ZnHg2Te3 [I2_12_12_1] | PBEsol | formation energy: -0.14 eV per atom
In2Al5Sb7 [R3m], on the lattice of In2Ga5Sb7 | PBEsol | mean distance to the nearest neighbour: 2.678 Å | mean distance from the Al site to its 4 nearest neighbours: 2.675 Å
titanium disulfide [P4_2/mnm], external pressure of 6 GPa | HISS (remark: doubtful) | calculated smallest direct gap: 0.534 eV
Nb3Ru [Fm-3m] | rSCAN | density of states within about 0.2 eV of the Fermi level: 0.538 states/eV per atom | mean Fermi velocity: 5.406 10⁵ m/s
Mo3RhAl4 [Cmmm], in the unit cell of Ru3RhAl4 | PBEsol | density of states within about 0.2 eV of the Fermi level: 0.678 states/eV per atom
Mn2InB2 [Cmmm] | PBEsol+DMFT | calculated band gap: 0.00 eV
LuInB2O6 [R-3] | TM | electron effective mass: 0.52 electron masses
NbCuCo4 [F-43m] | r²SCAN+rVV10 | magnetic moment: 0.92 μB per atom
RbNa2CuS2 [I4/mmm] | HSE06 | lattice constant a: 4.876 Å | lattice constant c: 13.84 Å | density: 2.615 g/cm³ | mean distance to the nearest neighbour: 2.561 Å
CuAgCdGeS2Te2 [C2], in the unit cell of CuAgCdSiS2Te2 | HSE06 | calculated smallest direct gap: 0.814 eV
MgZn6Se7 [R3m] | r²SCAN | volume: 23.2 Å³ per atom
mercury telluride [F-43m], +1% axial strain in the [111] direction | r²SCAN | energy relative to the unstrained cell: 0.537 meV/atom | uniaxial stress, positive in tension: 0.508 GPa
Ba2CuSi [R3m] | r²SCAN | density: 4.101 g/cm³ | mean distance to the nearest neighbour: 2.925 Å | lattice constant a: 4.393 Å | lattice constant c: 26.63 Å | mean distance from the Cu site to its 3 nearest neighbours: 2.536 Å
TiMo [Imma] | MACE-MPA-0 (machine-learned potential) (remark: without LO-TO splitting) | highest zone-center phonon: 237 cm⁻¹
Pt5Au [P4/mmm] | PBEsol | resistivity times mean free path, ρλ (along c): 8.278 10⁻¹⁶ Ω m²
magnesium telluride [P4_2/mnm], external pressure of 1 GPa | SCAN+rVV10 | volume: 33.8 Å³ per atom; vs experiment: MgTe (P63mc) at ambient pressure: volume 33.00 Å³/atom (diffraction)